Simulation summary

Task: estimate the PET-OMat-S (machine-learned potential) result for monoclinic Ta8Nb2Pd [C2/m].
Answer: atomic volume 18.0 Å^3/atom

Experimentally, CuSnF6 (R-3) has a volume of 13.12 Å³/atom (diffraction).
Task: estimate the DFT (r2SCAN) result for trigonal CuSnF6 [P-31c].
Answer: atomic volume 12.7 Å^3/atom

Task: estimate the DFT-LDA result for hexagonal BeSe [P63/mmc] (at 4 gigapascals).
Answer: atomic volume 13.7 Å^3/atom

Q: What does DFT (PBEsol) give for trigonal Zr2PdMn3Al2 [P3m1]?
A: The atomic volume is 16.0 Å^3/atom.

Task: estimate the MS-PBEl result for cubic Ca2ScNbO6 [Fm-3m].
Answer: atomic volume 13.2 Å^3/atom

Q: What does DFT (PBEsol) give for HfCuPb [Pnma] (-2% biaxial strain in the (100) plane)?
A: The atomic volume is 18.6 Å^3/atom.

Q: What does MACE-MPA-0 (machine-learned potential) give for hexagonal MoRuCo [P63/mmc]?
A: The atomic volume is 13.3 Å^3/atom.

Task: estimate the SevenNet-0 (machine-learned potential) result for hexagonal Y3PdNiCuGa3 [P-6] (remark: doubtful: it relaxed to a cell whose proportions differ from the given one's by over 8%).
Answer: atomic volume 19.1 Å^3/atom

When unstrained LiLa2RuO6 (P21/c) is measured, the volume is 12.20 Å³/atom (diffraction).
Q: What does DFT (r2SCAN) give for monoclinic LiLa2RuO6 [P21/c] (under uniaxial strain of +2% in the [100] direction)?
A: The atomic volume is 12.3 Å^3/atom.

Q: What does DFT (r2SCAN) give for cubic TiMnFePt [F-43m] ((001) biaxial strain, ε = +2.25%) (remark: doubtful)?
A: The atomic volume is 14.3 Å^3/atom.

Task: estimate the DFT (PBEsol) result for trigonal CdZn2SeTe2 [P3m1] (under uniaxial strain of +1.5% in the [11-20] direction).
Answer: atomic volume 28.0 Å^3/atom

Task: estimate the vdW-DF-cx result for tetragonal CaLaCd [I4mm].
Answer: atomic volume 30.9 Å^3/atom

Q: What does DFT (PBEsol) give for Co2Se3 [P21/m]?
A: The atomic volume is 16.2 Å^3/atom.

Q: What does MACE-MPA-0 (machine-learned potential) give for monoclinic Sr2AuAsO6 [C2/m] ((010) biaxial strain, ε = -0.75%)?
A: The atomic volume is 13.7 Å^3/atom.

Q: What does DFT (r2SCAN) give for tetragonal Ga3B2P2Sb3 [I-4m2]?
A: The atomic volume is 21.0 Å^3/atom.

Task: estimate the hybrid DFT (HSE06) result for tetragonal Sc5Ag4Li [P4/mmm].
Answer: atomic volume 20.4 Å^3/atom

Task: estimate the BEEF-vdW result for orthorhombic WMn2InB4 [Pmmm] (remark: doubtful).
Answer: atomic volume 10.2 Å^3/atom

Task: estimate the DFT (r2SCAN) result for In5Al3P4Sb4 [R3m] (+1.6% biaxial strain in the (0001) plane).
Answer: atomic volume 28.8 Å^3/atom

Task: estimate the DFT (r2SCAN) result for orthorhombic Y8C2BiPb3 [Amm2] ((001) biaxial strain, ε = +0.8%).
Answer: atomic volume 26.9 Å^3/atom

Task: estimate the EAM (force field) result for orthorhombic Fe5Co2Ni [Cmm2] (under uniaxial strain of +1% in the [100] direction).
Answer: atomic volume 11.5 Å^3/atom

Task: estimate the MS-B86bl result for orthorhombic ReFe2Si3 [Cmmm] (remark: doubtful).
Answer: atomic volume 14.4 Å^3/atom

Q: What does DFT (r2SCAN) give for tetragonal Zr2Co2Sn [P4/mbm] (under uniaxial strain of -1.5% in the [001] direction)?
A: The atomic volume is 16.7 Å^3/atom.

Q: What does DFT (PBEsol) give for cubic CmO2 [Fm-3m] ((111) biaxial strain, ε = -0.5%)?
A: The atomic volume is 12.7 Å^3/atom.

Q: What does hybrid DFT (HSE06) give for orthorhombic WCoPt6 [Fmmm] (remark: doubtful)?
A: The atomic volume is 14.9 Å^3/atom.